DFT results

Compound, Symmetry, System, Functional, Remark, Result, expt.
GaAl₄P₅, I4̄, (001)-plane biaxial strain: +0.8%, PET-OMAD-S+D3(BJ) (machine-learned potential), -, average lattice thermal conductivity at 300 K 34.48 W m⁻¹ K⁻¹; 300 K lattice thermal conductivity (LTC) transverse to the c axis 35.32 W m⁻¹ K⁻¹; lattice thermal conductivity in the c direction at 300 K 32.81 W m⁻¹ K⁻¹; direction-averaged lattice contribution to the thermal conductivity at 300 K with every element isotopically pure 35.05 W m⁻¹ K⁻¹, -
chalcopyrite copper aluminum ditelluride, -, -, PET-MAD-S 1.6 (machine-learned potential), -, average lattice thermal conductivity at 300 K 10.65 W m⁻¹ K⁻¹; 300 K lattice thermal conductivity (LTC) transverse to the c axis 10.56 W m⁻¹ K⁻¹; lattice thermal conductivity in the c direction at 300 K 10.82 W m⁻¹ K⁻¹; direction-averaged lattice contribution to the thermal conductivity at 300 K with every element isotopically pure 10.89 W m⁻¹ K⁻¹, "thermal conductivity 5.6 W/(m K) (300 K, less the electrons' part), thermal conductivity 0.032 W/(cm K) (chalcopyrite)"
Ga₄P₃Bi, P4̄3m, -, PET-MAD-S 1.6 (machine-learned potential), -, average lattice thermal conductivity at 300 K 15.21 W m⁻¹ K⁻¹; direction-averaged lattice contribution to the thermal conductivity at 300 K with every element isotopically pure 15.46 W m⁻¹ K⁻¹, -
KLiBe₂P₂, P3̄m1, -, r2SCAN meta-GGA, -, average lattice thermal conductivity at 300 K 7.194 W m⁻¹ K⁻¹; 300 K lattice thermal conductivity (LTC) transverse to the c axis 9.793 W m⁻¹ K⁻¹; lattice thermal conductivity in the c direction at 300 K 1.996 W m⁻¹ K⁻¹; direction-averaged lattice contribution to the thermal conductivity at 300 K with every element isotopically pure 7.279 W m⁻¹ K⁻¹, -
Al₄AsSb₃, Amm2, pressure: 1 GPa, PET-OMat-S (machine-learned potential), -, average lattice thermal conductivity at 300 K 28.60 W m⁻¹ K⁻¹; direction-averaged lattice contribution to the thermal conductivity at 300 K with every element isotopically pure 29.10 W m⁻¹ K⁻¹, -
AlB₂N₃, Imm2, uniaxial [010] strain of -0.5%, PET-OMAD-S (machine-learned potential), -, average lattice thermal conductivity at 300 K 136.0 W m⁻¹ K⁻¹; direction-averaged lattice contribution to the thermal conductivity at 300 K with every element isotopically pure 144.0 W m⁻¹ K⁻¹, -
wurtzite zinc telluride, -, -, PET-OMat-S+D3(BJ) (machine-learned potential), -, average lattice thermal conductivity at 300 K 16.75 W m⁻¹ K⁻¹; 300 K lattice thermal conductivity (LTC) transverse to the c axis 16.11 W m⁻¹ K⁻¹; lattice thermal conductivity in the c direction at 300 K 18.03 W m⁻¹ K⁻¹; direction-averaged lattice contribution to the thermal conductivity at 300 K with every element isotopically pure 17.39 W m⁻¹ K⁻¹, "ZnTe (F-43m): thermal conductivity 18 W/(m K) (300 K); ZnTe (cubic, F-43m): thermal conductivity 0.18 W/(cm K) (300 K)"
chalcopyrite CuInS2, I-42d, at 1.5 GPa, DFT (PBEsol), "doubtful: differences from other cells or methods may come from unequal k-meshes, smearings or other settings", average lattice thermal conductivity at 300 K 11.61 W m⁻¹ K⁻¹; 300 K lattice thermal conductivity (LTC) transverse to the c axis 11.27 W m⁻¹ K⁻¹; lattice thermal conductivity in the c direction at 300 K 12.29 W m⁻¹ K⁻¹; direction-averaged lattice contribution to the thermal conductivity at 300 K with every element isotopically pure 11.69 W m⁻¹ K⁻¹, "CuInS2 (chalcopyrite, I-42d) at ambient pressure: thermal conductivity 0.037 W/(cm K)"
2H-zinc sulfide, -, shear strain of +4.5% between the [0001] and [112̄0] directions, PET-OMat-S (machine-learned potential), -, average lattice thermal conductivity at 300 K 30.17 W m⁻¹ K⁻¹; 300 K lattice thermal conductivity (LTC) transverse to the c axis 30.21 W m⁻¹ K⁻¹; lattice thermal conductivity in the c direction at 300 K 30.09 W m⁻¹ K⁻¹; direction-averaged lattice contribution to the thermal conductivity at 300 K with every element isotopically pure 32.73 W m⁻¹ K⁻¹, "ZnS (cubic, F-43m): thermal conductivity 27 W/(m K) (single crystal, undoped); unstrained ZnS (F-43m): thermal conductivity 27.2 W/(m K) (298 K, multispectral-grade CVD); unstrained ZnS (wurtzite, P63mc): thermal conductivity 27 W/(m K) (in the basal plane)"
Sr₂PI, P3̄m1, -, r2SCAN meta-GGA, doubtful: two programs disagree under PBEsol, average lattice thermal conductivity at 300 K 1.350 W m⁻¹ K⁻¹; 300 K lattice thermal conductivity (LTC) transverse to the c axis 1.584 W m⁻¹ K⁻¹; lattice thermal conductivity in the c direction at 300 K 0.882 W m⁻¹ K⁻¹; direction-averaged lattice contribution to the thermal conductivity at 300 K with every element isotopically pure 1.351 W m⁻¹ K⁻¹, -
Mg₃Zn₅O₈, P3m1, -, PET-MAD-S 1.6 (machine-learned potential), -, average lattice thermal conductivity at 300 K 31.79 W m⁻¹ K⁻¹; 300 K lattice thermal conductivity (LTC) transverse to the c axis 38.26 W m⁻¹ K⁻¹; lattice thermal conductivity in the c direction at 300 K 18.86 W m⁻¹ K⁻¹; direction-averaged lattice contribution to the thermal conductivity at 300 K with every element isotopically pure 34.72 W m⁻¹ K⁻¹, -
HfSnGe2O8, Imm2, -, DFT (PBEsol), doubtful: two programs disagree under PBEsol, average lattice thermal conductivity at 300 K 8.086 W m⁻¹ K⁻¹; direction-averaged lattice contribution to the thermal conductivity at 300 K with every element isotopically pure 8.172 W m⁻¹ K⁻¹, -